First-principles data

Compound; Symmetry; Case; Theory; Atomic volume [Å^3/atom]; observed
Ti₂Ag₂CoCuAl₂; P-4m2; -; DFT (PBEsol); 14.4; -
sinoite (Si₂N₂O); -; -; r2SCAN meta-GGA; 11.9; volume 11.76 Å³/atom (diffraction)
TiCo₄Al₃; I4/mmm; at 6 GPa; DFT (PBEsol); 11.3; -
hemusite (Cu₆SnMoS₈); -; at 6 GPa; HSE06 hybrid DFT; 18.5; -
MoPt₂Se₆; C2/m; -; rev-vdW-DF2; 21.1; -
Zr₄MoN₅; R-3m; -; r2SCAN meta-GGA; 11.7; -
WPt2Co; Cmcm; at 6 GPa; DFT-LDA; 13.3; -
KScC₂O₆; R-3; -; r2SCAN meta-GGA; 12.8; -
vacancy-ordered double perovskite Rb₂TeCl₆; Fm-3m; -; vdW-DF-cx; 29.8; volume 29.66 Å³/atom (diffraction)
HfZrPtS₆; P3m1; -; DFT-LDA; 19.6; -
YPt₃Ge; P4mm; -; rev-vdW-DF2; 19.0; -
IrNi₄CuAl₄; Cm; +1.5% biaxial strain in the (100) plane; PET-OMat-S (machine-learned potential); 12.5; -
Hf9Cd3CN2; P-3m1; -; DFT (PBEsol); 17.3; -
NaAc2OsSe6; Fm-3m; -; r2SCAN meta-GGA; 25.6; -
PdAuSb₄; P4/mmm; -; DFT-LDA; 24.5; -
VRh3; Pm-3m; -; OFR2; 13.3; volume 13.55 Å³/atom (diffraction)
FeCoPt; P6₃/mmc; at 3 GPa; r2SCAN meta-GGA; 12.8; -
PdCu3Au; Cm; -; DFT (PBEsol); 13.2; -
GeSi₅; P2/c; +2% biaxial strain in the (001) plane; MACE-MPA-0 (machine-learned potential); 21.3; -
ordered W₀.₅Mo₀.₅AsBr; P3m1; +1% biaxial strain in the (0001) plane; rev-vdW-DF2; 20.7; -
MnCoZn6; Fm-3m; -; DFT (PBEsol); 12.7; -
Zr₄Nb₄Mo; I4/mmm; -; DFT (PBEsol); 19.1; -
Na₂Li₂TiS₂O₂; C2/m; at 12 GPa; PET-OMat-S (machine-learned potential); 12.0; -
CTe₂; R-3c; at 1 GPa; HSE06+D3; 32.5; -